Calculated properties

[r²SCAN] Re5Os3Pd4 intermetallic (R3m): calculated band gap = 0.00 eV
[r²SCAN] L21 ScCu2Al: calculated band gap = 0.00 eV
[HSE06] Ag3NbSe4 (P-43m): calculated band gap = 2.18 eV
[HSEsol] ordered In0.5Al2.5Se4 (C2): calculated band gap = 2.84 eV
[HSEsol] La3SbSe3 (P213): calculated band gap = 1.20 eV
[HSE06] Pb2(SeO4)F2 (C2/c): calculated band gap = 4.66 eV
[r²SCAN] cadmium manganese sulfide (CdMn3S4) (P-43m): calculated band gap = 2.29 eV
[r²SCAN] RuPS (P21/c): calculated band gap = 0.69 eV
[HSE06] cobalt manganese fluoride (Co3MnF12) (P-1): calculated band gap = 2.03 eV
[an optimally tuned hybrid with spin-orbit coupling] La2S3 (Pnma): calculated band gap = 2.08 eV [experiment: La2S3 (phase not stated): band gap = 3.0 eV]
[HSE06] cesium cadmium antimonide (CsCdSb) (I41md): calculated band gap = 0.00 eV
[HSE06] KAgBi2O4 (C2/m): calculated band gap = 2.97 eV
[HSEsol] delafossite AgTaN2: calculated band gap = 1.71 eV
[r2SCAN+D4] SbTeF (Amm2): calculated band gap = 1.21 eV
[r2SCAN+U] chromium tungsten fluoride (CrWF6) (P312): calculated band gap = 2.34 eV
[r2SCAN+rVV10] Rb2MgSiS4 (Fddd): calculated band gap = 3.50 eV
[HSE06] Li5ON (Imm2): calculated band gap = 2.02 eV
[HSE06] Cs2PtHg (Cmcm): calculated band gap = 0.00 eV
[HSE06] PdSeS (P21): calculated band gap = 1.19 eV [experiment: PdSeS (alloy, Pbca): band gap = 0.65 eV]
[r²SCAN] CsTl4 intermetallic (I4/mmm): calculated band gap = 0.00 eV
[r²SCAN] BaSrOSe (P4/nmm): calculated band gap = 2.41 eV
[HSE06] thulium copper sulfide (TmCuS2) (Pnma) (remark: 4f levels left out): calculated band gap = 2.67 eV
[G0W0 with spin-orbit coupling] Cs2TlF5 (P4/mmm): calculated band gap = 6.81 eV
[PBE] KTiSe2 (R-3m): calculated band gap = 0.00 eV
[HSE06] hexagonal potassium arsenide: calculated band gap = 0.67 eV
[HSE06] calcium borohydride (I-42d): calculated band gap = 7.56 eV
[HSE06] SbAs3Se6 (P21): calculated band gap = 1.18 eV
[HSE06+D3] CsLa2Br4Cl (P4/mbm): calculated band gap = 0.68 eV
[PBE] cesium vanadium fluoride (CsV2F6) (Fd-3m): calculated band gap = 0.00 eV
[r²SCAN] rhenium boride (Re4B3) (Pnma): calculated band gap = 0.00 eV
[HSE06] Nb2SeI6 (Cc): calculated band gap = 1.14 eV
[r²SCAN] tantalum lead arsenide (Ta4PbAs3) (Pmm2): calculated band gap = 0.00 eV